Computed values

Within DFT-PBEsol, Si-III (+0.5% biaxial strain in the (111) plane) is found to have an E_strain of 0.515 meV/atom and a mean biaxial stress (tension positive) of 0.924 GPa.
Within DFT (LDA), rhombohedral Mg1 O4 Zn3 (R3m, No. 160) is found to have a formation energy from the elements of -1.91 eV/atom.
NiCuC4N4 (Cmcm) was studied in r²SCAN+rVV10, where its largest local magnetic moment (spin contribution) equals 0.708 μB.
rhombohedral La2 O6 Pd1 Zn1 (R3̄, No. 148) was studied in MACE-MPA-0+D3(BJ) (machine-learned potential), where its bulk modulus B0 equals 156 GPa.
Within DFT-PBEsol, tetragonal Al6 Ca1 Pd1 (P4/mmm, No. 123) (remark: without LO-TO splitting) is found to have a highest optical phonon frequency at Γ of 401 cm-1.
Within DFT (r2SCAN), monoclinic Nb1 Ta1 W2 (Pm, No. 6) (on the lattice of TaW2Mo) is found to have a ⟨dNN⟩ of 2.741 angstrom and an average nearest-neighbor distance at the 8-coordinate Nb site of 2.768 angstrom.
Within hybrid DFT (HSE06), tetragonal Al1 Cu1 In1 Li1 Te4 (I4̄, No. 82) (+2% uniaxial strain along [110]) is found to have a theoretical direct band gap of 2.066 eV.
Within HSEsol, Pb4CGe3 (P-4m2) (-1.5% biaxial strain in the (001) plane) is found to have a theoretical band gap of 0.00 eV.
Within AK13, rhombohedral Cl3 In1 K1 (R3, No. 146) (+1% biaxial strain in the (0001) plane, other dimensions held) is found to have a theoretical direct band gap of 3.235 eV.
Within PBEsol+DMFT, trigonal Cr1 Fe2 Ir9 (P3̄m1, No. 164) is found to have a max. long-lived d moment (PM state) of 1.264 μB, a maximum short-time (τ = 0) d-shell moment of 2.218 μB and a m*/m_band of 1.655.
Within PET-OMat-S (machine-learned potential), tetragonal C1 Si5 Y8 (I4̄, No. 82) (+1.2% biaxial strain in the (001) plane) is found to have a volume of 23.7 Å^3/atom.
Within DFT (r2SCAN), Heusler Co2MnGa (Fm-3m) is found to have a lowest ω_opt(Γ) (< 0 if imaginary) of 227.3 cm-1.
When unstrained In2S3 (tetragonal defect spinel, I41/amd) is measured, the highest zone-centre phonon is 367 cm⁻¹ (Raman scattering). ε-In₂S₃ (+1.5% shear strain between [0001] and [1-100]) was studied in DFT (r2SCAN) (remark: without LO-TO splitting), where its highest optical phonon frequency at Γ equals 344 cm-1.
When NbN (phase not stated) is measured, the resistivity is 78 μΩ cm. Within DFT-PBEsol, δ′-NbN is found to have a resistivity ρ at 300 K of 14.7 μΩ·cm.
tetragonal Al2 As2 Ga1 Sb1 (I4̄m2, No. 119) (at 1.5 GPa) was studied in DFT-PBEsol, where its volume equals 24.3 Å^3/atom.
Within DFT (r2SCAN), orthorhombic Na3 Nb1 O9 Ta2 (Cmmm, No. 65) is found to have a theoretical band gap of 2.50 eV.
HfZrPtTe4S2 (Cm) was studied in vdW-DF-cx (remark: doubtful: it includes the strain energy of another functional's geometry), where its formation energy from the elements equals -0.73 eV/atom.
tetragonal Al1 Ga2 In1 P4 (I4̄, No. 82) was studied in MS2, where its theoretical band gap equals 1.97 eV.
tetragonal C2 Cr1 Mo1 Nb1 V1 (P4mm, No. 99) was studied in HSEsol, where its elastic stiffness coefficient c33 equals 557.4 GPa, its elastic stiffness coefficient c44 equals 160.2 GPa, its Voigt-Reuss-Hill Poisson ratio ν_VRH equals 0.243, its longitudinal sound speed in the polycrystalline material equals 8.370 km s⁻¹, its vt (polycrystal) equals 4.874 km s⁻¹ and its θD from the mean sound velocity equals 722.2 K.
trigonal As3 In4 N1 (P3m1, No. 156) (at 3 GPa) was studied in MACE-MPA-0 (machine-learned potential), where its volume equals 24.8 Å^3/atom.
Measurements on InS (Pnnm) find a band gap of 2.11 eV (orthorhombic, single crystal, 10 K, optical absorption). Within hybrid DFT (HSE06), InS (Pnnm) is found to have a theoretical band gap of 2.20 eV.
Within DFT-PBEsol, rhombohedral Ge2 N8 Si1 Sn3 (R3m, No. 160) (at 3 GPa) (remark: without LO-TO splitting) is found to have a highest optical phonon frequency at Γ of 796 cm-1.
TaTiW6 (Cmmm) was studied in DFT-PBEsol, where its lowest ω_opt(Γ) (< 0 if imaginary) equals 142.5 cm-1, its electron-phonon coupling constant λ equals 0.211 and its mean free path of electrons at room temperature equals 18.87 nm.
monoclinic Fe1 Ni2 S4 (C2/m, No. 12) was studied in optB86b-vdW (remark: doubtful: it includes the strain energy of another functional's geometry), where its formation energy from the elements equals -0.47 eV/atom.